compound	symmetry	method	result	experiment
LiLaTi2O6	C2/m	HSE06 hybrid DFT	calculated minimum direct band gap 4.80 eV	-
Ge23Si4	Fd-3m, cubic	HSE06 hybrid DFT	calculated minimum direct band gap 1.03 eV	-
InZrCl4F	C2/m, monoclinic	HSE06 hybrid DFT	calculated minimum direct band gap 3.45 eV	-
Cs2TlAlF6	Fm-3m, cubic	HSE06 hybrid DFT	calculated minimum direct band gap 7.02 eV	-
CuGaSi2As4	I-4, tetragonal	r2SCAN+rVV10	calculated minimum direct band gap 0.90 eV	-
KP2N3F2	Pnc2, orthorhombic	HSE06 hybrid DFT	calculated minimum direct band gap 6.34 eV	-
Na2SrPb2Te4	R-3m, rhombohedral	HSE06 hybrid DFT	calculated minimum direct band gap 2.10 eV	-
Li2ZnSiTe4	I-42m, tetragonal	r2SCAN+rVV10	calculated minimum direct band gap 1.34 eV	-
Cs2PdAs2	Cmcm, orthorhombic	HSE06 hybrid DFT	calculated minimum direct band gap 1.78 eV	-
12R-PbI2	-	r2SCAN+rVV10	calculated minimum direct band gap 2.59 eV	PbI2 (P-3m1): band gap 2.4 eV
K2CdO2	Pbcn	HSE06 hybrid DFT	calculated minimum direct band gap 2.78 eV	-
CuNbCl3F3	R3	r2SCAN+D4	calculated minimum direct band gap 1.39 eV	-
Ba6ZnSn3Nb2O18	I4/mmm, tetragonal	HSE06 hybrid DFT	calculated minimum direct band gap 3.52 eV; calculated band-gap energy (incl. SOC) 3.52 eV	-
Li2LaO2(OH)	P2_1/m, monoclinic	HSE06 hybrid DFT	calculated minimum direct band gap 5.33 eV; theoretical density 3.82 g/cm3; E_hull (compound itself excluded from the hull) 44 meV atom⁻¹	-
ZnMnO2	Pmc21	r2SCAN+U	calculated minimum direct band gap 1.26 eV	-
o-LiMnO2	-	r2SCAN+U	calculated minimum direct band gap 1.96 eV	-
Tl2La2SnTe5	Cm, monoclinic	HSE06 hybrid DFT	calculated minimum direct band gap 1.63 eV	-
AsOBr	Pbcm, orthorhombic	HSE06 hybrid DFT	calculated minimum direct band gap 3.36 eV	-
zircon-type ScVO4	-	HSE06 hybrid DFT	calculated minimum direct band gap 4.16 eV	optical gap 3.49 eV (77 K, lowest band of the luminescence excitation spectrum)
Rb2SeBr4	P4/mmm, tetragonal	HSE06 hybrid DFT	calculated minimum direct band gap 2.47 eV	-
Li2CuO2	C2/m, monoclinic	r2SCAN meta-GGA	calculated minimum direct band gap 1.79 eV	-
CsZrIBr6	P-1, triclinic	HSE06 hybrid DFT	calculated minimum direct band gap 2.55 eV	-
Ca3Cu2S2F4	I4/mmm	HSE06 hybrid DFT	calculated minimum direct band gap 3.05 eV	-
Tl2BaBr4	Pmmn, orthorhombic	HSE06 hybrid DFT	calculated minimum direct band gap 3.24 eV	-
RbZnF3	P63/mmc	HSE06 hybrid DFT	calculated minimum direct band gap 7.08 eV	-
Cs2NaSbS4	I-42m, tetragonal	r2SCAN+rVV10	calculated minimum direct band gap 2.75 eV	-
Li2CoF4	I4/mmm, tetragonal	r2SCAN+U	calculated minimum direct band gap 3.88 eV	-
NaNbO3	R3m, rhombohedral	HSE06 hybrid DFT	calculated minimum direct band gap 4.86 eV	NaNbO3 (Pbcm): smallest direct gap 4.45 eV (295 K, spectroscopic ellipsometry)
LuCuTe2	P2/m, monoclinic	HSE06 hybrid DFT	calculated minimum direct band gap 1.16 eV	-
RbSrAs	Pnma, orthorhombic	HSE06 hybrid DFT	calculated minimum direct band gap 1.89 eV	-
KBiTi2O6	R3, rhombohedral	HSE06 hybrid DFT	calculated minimum direct band gap 4.20 eV; theoretical density 5.90 g/cm3	K0.5Bi0.5TiO3 (alloy, P4mm): optical gap 3.01 eV (ceramic, direct-gap Tauc plot, UV-visible Tauc plot); K0.5Bi0.5TiO3 (alloy, tetragonal, P4mm): density 5.77 g/cm³ (ceramic, 298 K, X-ray density, powder XRD Rietveld)
RbKCu2H4	C2, monoclinic	HSE06 hybrid DFT	calculated minimum direct band gap 2.72 eV	-